monoclinic K2TeBr6 (P21/c): theory against experiment

Volume
- calculated, r²SCAN+rVV10: 33.02 Å³/atom
- calculated, HSEsol: 33.94 Å³/atom
- lab: 33.61 Å³/atom (diffraction)

Band gap
- calculated, r²SCAN+rVV10: 2.33 eV
- calculated, DD-r²SCANH with spin-orbit coupling: 3.38 eV
- calculated, hybrid DFT (HSE06): 2.76 eV
- calculated, HSEsol: 2.89 eV
- lab: 2.17 eV (optical gap, optical)